First-principles data

* rhombohedral ordered Ba₀.₅Sr₀.₅SeO₃ in R3̄: HISS incompressibility 50 GPa
* ZrAuGa in P6$_3$mc, no. 186: DFT-LDA density of states N(E) averaged over approximately E$_F$ ± 0.2 eV 0.304 states/eV per atom, total-energy difference E − E_F-43m -69.90 meV per atom
* CaCd$_3$O$_4$ in Pmmm, no. 47: MACE-MPA-0 (machine-learned potential) mean atomic volume 13.7 Å^3/atom
* GaN in P4$_2$/mnm, no. 136: GGA-PBEsol lowest Γ-point phonon frequency excluding acoustic modes (imaginary reported as negative) 76.56 1/cm, average lattice thermal conductivity at 300 K 137.3 W/m·K, κ$_L$ (⊥ c, 300 K) 123.4 W/m·K, c-axis lattice thermal conductivity at 300 K 165.1 W/m·K, isotropic average of the lattice thermal conductivity tensor at 300 K in the absence of isotopic disorder 147.7 W/m·K [experiment: GaN (P63mc): thermal conductivity = 210 W/(m K) (300 K), thermal conductivity = 2 W/(cm K) (single crystal, 1e+18 carriers per cm³, in the basal plane, 298 K, n-type, laser flash), thermal conductivity = 200 W/(m K) (along c)]